Calculated properties

Q: What does PBE give for UB4 [P4/mbm]?
A: The spin moment of uranium is 0.00 μ_B.

As measured, SnHfNi2 (Fm-3m) has a = 6.24 Å (diffraction).
Task: estimate the BEEF-vdW result for Heusler SnHfNi₂.
Answer: lattice constant a 6.304 Å

Experiment gives TiYO3 (Pnma) a = 5.672 Å (295 K, X-ray diffraction, on the paper's own axes).
Task: estimate the BLYP result for GdFeO3-type TiYO₃.
Answer: lattice constant a 5.744 Å, b-axis lattice constant 7.777 Å and lattice parameter c 5.390 Å

As measured, CdGeAs2 (I-42d) has a longitudinal speed of sound of 3.78 km/s and a Debye temperature of 240.9 K (chalcopyrite, calorimetric, extrapolated to 0 K).
Q: What does PBE+D3 give for chalcopyrite cadmium germanium arsenide [No. 122]?
A: The vL is 4.16 km/s, the speed of sound (shear) is 2.23 km/s and the Debye temperature (ΘD) is 251 K.

In the lab, GdScO3 (Pnma) shows a static permittivity of 23.8 (capacitance at room temperature).
Task: estimate the r²SCAN+D3, with HSE06's ε∞ result for orthorhombic gadolinium scandate [No. 62].
Answer: static dielectric constant 25

As measured, Cs2TeBr6 (Fm-3m) has a = 10.919 Å (cubic).
Q: What does vdW-DF2 give for vacancy-ordered double perovskite Cs2TeBr6 [Fm-3m]?
A: The lattice constant a is 11.258 Å.

As measured, NbInSr2O6 (phase not stated) has a static permittivity of 26 (ceramic, microwave frequency).
Task: estimate the r²SCAN+D3 result for double perovskite NbInSr₂O₆ [No. 14].
Answer: static dielectric constant 24

Experimentally, VMoO5 (P4/n) has an optical gap of 0.9 eV (direct allowed extrapolation, lower of two edges, photoacoustic spectroscopy).
Task: estimate the HSE06+D3 result for tetragonal vanadyl molybdate [No. 85] (remark: D3 may have made this false).
Answer: calculated Eg (direct) 3.25 eV

Task: estimate the TASK result for orthorhombic Pb₄V₂O₂₁Se₆ [No. 43] (structure from r2SCAN relaxation).
Answer: calculated Eg (direct) 2.87 eV

Task: estimate the HSE06+D3 result for D022 Pd₃Ta.
Answer: magnetic moment 0.0 μ_B/atom

As measured, PbCrO4 (P21/c) has a formation enthalpy of -217.7 kcal/mol (298 K).
Q: What does optB86b-vdW give for monazite-type lead chromate?
A: The formation energy per atom is -1.8 eV/atom.

In the lab, Fe2CuS3 (Pnma) shows an ordered moment of 3.2 μB (orthorhombic cubanite, single crystal, for Fe, neutron diffraction).
Task: estimate the r²SCAN+D4 result for orthorhombic Fe₂CuS₃.
Answer: spin moment of iron 3.21 μ_B

Q: What does HSEsol give for orthorhombic perovskite thulium orthoferrite?
A: The static dielectric constant is 24.

Experiment gives KMnF3 (Pm-3m) a shear modulus of 30.96 GPa (perovskite, single crystal, 298 K, Hill average of single-crystal constants, ultrasonic pulse), a Poisson's ratio of 0.294 (perovskite, single crystal, 298 K, Hill average of single-crystal constants, ultrasonic pulse), a C11 of 114.6 GPa (cubic, single crystal, Brillouin scattering) and a C12 of 40.5 GPa (cubic, single crystal, Brillouin scattering).
Task: estimate the LAK result for cubic perovskite KMnF3 [Pm-3m].
Answer: isotropic shear modulus 31.6 GPa, orientation-averaged Young's modulus 82.8 GPa, isotropic Poisson ratio ν 0.310, elastic constant C11 130 GPa, elastic constant C12 43.9 GPa and elastic constant C13 43.9 GPa

In experiments on WSe2 (P63/mmc), the smallest direct gap is 1.71 eV (2H, 77 K, A exciton transition energy, exciton binding not added).
Q: What does G₀W₀@PBE give for 2H-tungsten diselenide (using the r2SCAN-rVV10 relaxed structure)?
A: The calculated Eg (direct) is 1.87 eV.

Q: What does revPBE give for skutterudite Ru₄CeSb₁₂?
A: The elastic constant C33 is 186 GPa, the elastic constant C44 is 44.3 GPa and the elastic constant C66 is 44.3 GPa.

Experiment gives Bi12GeO20 (I23) a bulk modulus of 63.3 GPa.
Task: estimate the revPBE+D3 result for sillenite Bi₁₂GeO₂₀.
Answer: B0 60 GPa

In the lab, Ni3P (I-4) shows a volume of 10.98 Å³/atom (diffraction).
Q: What does vdW-DF3-opt2 give for tetragonal trinickel phosphide [No. 82]?
A: The cell volume per atom is 11 Å3/atom.

Task: estimate the revPBE+D3 result for tetragonal bismuth oxide iodide (remark: without LO-TO splitting).
Answer: highest Γ-point phonon frequency 427 cm^-1

Task: estimate the PBE0 result for portlandite slaked lime (remark: the highest polar mode's).
Answer: ωTO(Γ) 3874 cm^-1

When ZnCr2O4 (Fd-3m) is measured, the formation enthalpy is -1554 kJ/mol (298 K).
Task: estimate the HSEsol result for spinel zinc chromite.
Answer: formation energy per atom -2.3 eV/atom

Q: What does rev-vdW-DF2 give for orthorhombic iron orthotitanate [No. 74]?
A: The isotropic shear modulus is 44.7 GPa, the orientation-averaged Young's modulus is 123 GPa and the isotropic Poisson ratio ν is 0.378.

When CsCuS6 (P-1) is measured, the volume is 25.24 Å³/atom (diffraction).
Q: What does LDA give for CsCuS6 [P-1]?
A: The cell volume per atom is 23 Å3/atom.

Task: estimate the PBE+D3 result for LiV3O8 [P21/m].
Answer: lattice constant a 6.653 Å, b-axis lattice constant 3.556 Å, lattice parameter c 11.759 Å and β angle 104.40 deg